First-principles data

formula & symmetry & system & functional & remark & result & measured \\
\hline
monoclinic SSeSn₄Te₂ & Pm & - & PBEsol & doubtful & mean electronic dielectric constant ε∞ 28.41; static refractive index n(0) averaged over directions 5.330 & - \\
monoclinic Co₂Ni₃Pt₅ & C2/m & (100) surface, slab thickness = 8.1 Å & PBEsol & - & density of electronic states g(E) within roughly 0.2 eV on either side of the Fermi level 1.441 states/eV per atom; spin polarization around the Fermi energy -60.92 %; largest on-site spin moment 2.047 μ_B & - \\
orthorhombic CoPS & Pca2₁ & Ni-on-Co substitution, on 1 of 8 sublattice sites & r²SCAN & - & lattice parameter a 5.414 angstrom; cell length b 5.437 angstrom; c-axis lattice parameter 5.406 angstrom; average bond length at the dopant site (6 nearest neighbors) 2.297 angstrom; per-atom volume change ΔV/V0 0.801 % & - \\
tetragonal CrPd₁₄Te & P4/mmm & neutral vacancy on the Pd sublattice (site 2 of 5), 32-site supercell & r²SCAN & - & mean outward relaxation of the nearest neighbours around the defect -0.029 angstrom; maximum host-atom displacement 0.060 angstrom & - \\
α-PbO2-type O₂Sn & Pbcn & B-on-Sn substitution, on 1 of 8 sublattice sites & r²SCAN+D3(BJ) & - & calculated largest Eg near the Fermi energy 0.848 eV; calculated HOMO-LUMO gap 0.848 eV & O2Sn (Pbcn): band gap 3.74 eV (film, optical transmission) \\
Ni2Au3CuSn6 & P-3m1 & - & HSE12s & - & density of electronic states g(E) within roughly 0.4 eV on either side of the Fermi level 0.324 states/eV per atom & - \\
monoclinic AgPd₃Te & P2₁/m & - & PBEsol & - & Debye temperature from elastic wave velocities 204.9 K & - \\
monoclinic GeIr₂Pt₆Si₇ & Pm & neutral native Pt interstitial, 32-site supercell & r²SCAN+D3(BJ)-ATM & - & density of electronic states g(E) within roughly 0.4 eV on either side of the Fermi level 0.191 states/eV per atom & - \\
Cu2MoSe4 & - & W substituting for Mo in a sheet, 1 in 4 & HSE12s & - & EA 4.3 eV & - \\
Ta2V2CrMn & P4mm & - & r²SCAN & - & mean atomic volume 14 A^3/atom & - \\
tetragonal BIr & P4/nmm & - & MACE-MPA-0 (machine-learned potential) & - & mean atomic volume 11 A^3/atom & - \\
Sr2SbSnP & P21/m & - & r²SCAN+SOC & doubtful & reciprocal of the direction-averaged inverse hole effective mass 1.454 m₀ & - \\